RbAgO2 (rubidium silver oxide) in Cmcm, no. 63 | DD-r²SCANH | theoretical band gap: 3.84 eV
SrNi2Ge (strontium nickel germanide) in P6_3/mmc, no. 194 | HSE06 | theoretical band gap: 0.00 eV
Ti6GaSb (titanium gallium antimonide) in Pm-3, no. 200 | mBEEF | theoretical band gap: 0.00 eV
In2Sc3P2N3 in C2/m, no. 12 | HSE06 | theoretical band gap: 0.00 eV
c-In2O3, (001)-plane biaxial strain: +1.2% | GW (G0W0 from r²SCAN) | theoretical band gap: 1.86 eV [experimental value: unstrained In2O3 (Ia-3): band gap 2.7 eV (300 K, indirect)]
HfNI in P4/nmm, no. 129 | B3PW91 | theoretical band gap: 3.29 eV
VMo2TaS8 in Pmm2, +4.5% shear strain between [010] and [100] | HSE06+D3(BJ) | theoretical band gap: 0.00 eV
ordered Ga0.75Al0.25N in Pm, no. 6 | HSE06 | theoretical band gap: 3.73 eV [experimental value: Ga0.75Al0.25N (alloy, P63mc): band gap 3.95 eV (film, 106 nm, 300 K, spectroscopic ellipsometry)]
ZrPtS3Te in P3m1, no. 156 | SCAN | theoretical band gap: 0.00 eV
MnNi in P4/mmm, on the lattice of MnCu | WC | theoretical band gap: 0.00 eV [experimental value: unstrained MnNi (L1_0, P4/mmm): band gap 0 eV (a metal, no gap)]
intermetallic Na2IrNi in R3m, no. 160 | HSE06+D3(BJ) | theoretical band gap: 0.00 eV
intermetallic Ru2Cu2Co in Immm, no. 71, in the Ru2Rh2Co lattice | HSE06 | theoretical band gap: 0.00 eV
Sr2CoAuC in P4/mmm | PBEsol | theoretical band gap: 0.00 eV
TiSn2Se6 (titanium tin selenide) in C2/m, no. 12, biaxially strained by -3% in the (001) plane, cell otherwise fixed | rVV10 | theoretical band gap: 0.00 eV
orthorhombic LaTaO4, (010)-plane biaxial strain: -2.4% | PBEsol | theoretical band gap: 3.59 eV
BeCd2STe2 in P6_3mc, no. 186 | SCAN | theoretical band gap: 0.62 eV